HSE06@PBE predicts that MoSeTe (Pm) (-0.8% biaxial strain in the (001) plane) has a computed direct band gap of 1.268 eV. HSE06@PBE gives M'-LuTaO4 (P2/c) (+2% biaxial strain in the (001) plane) a computed direct band gap of 6.439 eV. r2SCAN meta-GGA gives RbKMg₂F₆ (#123) a computed direct band gap of 8.534 eV. rVV10 gives Ge₄NF₄Cl (#8) a computed direct band gap of 2.499 eV. HSEsol gives TiSi₂C₃ (#119) (under biaxial strain of +2% in the (001) plane) a computed direct band gap of 1.661 eV. HSE06@PBE predicts that antifluorite Li2S (Fm-3m) has a computed direct band gap of 5.263 eV. HSE06 hybrid DFT gives MgS₂ (#194) a computed direct band gap of 2.154 eV. HSE06 hybrid DFT predicts that rutile HfO₂ (#136) (under uniaxial strain of -1% in the [100] direction) has a computed direct band gap of 5.691 eV. Experiment gives unstrained HfO2 (monoclinic, P21/c) a smallest direct gap of 5.61 eV (powder, 300 K, diffuse reflectance).